Simulation summary

NbMoSe₄ (space group No. 187) / optB88-vdW / density of states within about 0.4 eV of the Fermi energy: 0.396 states/eV per atom
KCrS2 (space group R-3m) / LDA / largest single-site spin moment (m_max): 3.035 μB [experimental value: ordered moment 3.04 μB (for Cr, by neutron scattering)]
(100)-oriented ordered Na₀.₅Li₀.₅C surface (space group No. 44), slab thickness = 4.1 Å / PBE / ionization potential: 4.67 eV
CdI2-type FeBr2 (space group P-3m1) / PBE / magnetic moment: 1.33 Bohr magnetons per atom [experimental value: saturation moment per atom 1.416 μB (in a saturating field, 4.2 K, magnetization above the metamagnetic transition at 3.15 T)]
δ-gallium selenide (space group No. 186) / r2SCAN+D3(BJ)-ATM / harmonic mean of the directional hole effective masses: 0.333 mₑ [experimental value: GaSe (P63mc): hole mass 1.17 m_e (film, 3 layers, in the basal plane, room-temperature ARPES)]
(10-11)-oriented AgAl₄ surface (space group No. 166), slab thickness = 10.0 Å / PBEsol / electron work function: 4.26 eV
VMnCrAlO₆ (space group No. 146) / PET-OMat-S (machine-learned potential) (remark: doubtful: the cell and its end members may not have kept one structure) / enthalpy of mixing ΔH_mix from the R3 end members VCr₂AlO₆ and VMn₂AlO₆: -10.64 meV atom⁻¹
beta-Ge3N4 (space group P63/m), (0001) surface, 7.7 Å film / r2SCAN / γ_surf: 2.29 J/m²
(11-20)-oriented hcp yttrium surface (space group No. 194), slab thickness = 10.8 Å / PBEsol / electron work function: 3.03 eV [experimental value: Y (hcp, P63/mmc): work function 3.1 eV (polycrystal)]
HfSnS₂Te₂ (space group No. 6), 2D sheet, number of layers: 1 / PBE+D3(BJ) / density of states within about 0.2 eV of the Fermi energy: 0.238 states/eV per atom
Rb2PbCl6 (space group Fm-3m), Ga substituting for Pb, 1 in 4 / PBEsol (remark: doubtful) / total spin magnetic moment of the cell: 0.500 μB
PtHg₄ (space group No. 229), Ni_Pt defect, substitution level 1/5 / PBEsol / unit-cell parameter a: 6.206 Å / mean dopant-site bond length (CN = 8): 2.619 Å / per-atom volume change ΔV/V0: -1.848 %